Calculated properties

Si6As5P, freestanding sheet by PBEsol → calculated band gap E_g 1.40 eV
InTe in R3m by LDA (remark: doubtful: the gap is so narrow that the bands may be crossed or inverted) → calculated band gap E_g 0.08 eV; vs lab value: InTe (I4/mcm): band gap 0.22 eV (polycrystal, optical absorption)
aluminium antimonide (AlSb), (110) facet, thickness t = 13.1 Å by revPBE+D3 → calculated band gap E_g 0.75 eV; vs lab value: bulk AlSb (zincblende, F-43m): band gap 1.62 eV
Ga2CdNa in Fm-3m by r2SCAN+D4 → calculated band gap E_g 0.00 eV
Ga4InAlP4As2 in Cm by HSE06@PBE → calculated band gap E_g 1.99 eV
Zn2SSe in P6_3mc, (10-10) facet, thickness t = 10.3 Å by HSEsol → calculated band gap E_g 2.34 eV
Cu3Au-type Zn3Mn by optB86b-vdW (remark: not the ground state) → calculated band gap E_g 0.00 eV
Ga3In2P5 in Cm, (010) facet, thickness t = 8.0 Å by HSE06@PBE → calculated band gap E_g 2.02 eV; vs lab value: Ga0.6In0.4P (alloy, F-43m): optical gap 1.85 eV (approximate, 3.5-4 nm film made by ion implantation on GaP(111), optical absorption)
Sn2SSe3 in Cm, freestanding sheet, 2 monolayers by r2SCAN+D3(BJ) → calculated band gap E_g 1.10 eV
Al3Co6TaNi2 in Pmm2 by LDA → calculated band gap E_g 0.00 eV
Ge3SnSi2N8 in Pm by HSE06 → calculated band gap E_g 3.40 eV
CsICl2 in R-3m, (10-10) surface, 7.2 Å film by LDA → calculated band gap E_g 2.04 eV
WMoSe4 in Pmmn, sheet, 1 layer by PBE+D3(BJ) → calculated band gap E_g 1.52 eV; vs lab value: Mo0.5W0.5Se2 (monolayer, P63/mmc): optical gap 1.63 eV (monolayer, 12 K, photoluminescence)
AlInMgO4 in R3m, (11-20) facet, thickness t = 6.6 Å by PBE → calculated band gap E_g 1.94 eV
magnesium germanium nitride (MgGeN2) in P3m1, (11-20) facet, thickness t = 6.4 Å by HSE06@PBE → calculated band gap E_g 2.33 eV; vs lab value: MgGeN2 (Pna21): band gap 4.28 eV (film, optical transmittance)
AlGa4P5 in Imm2, (100) facet, thickness t = 7.8 Å by PBE+D4 → calculated band gap E_g 1.34 eV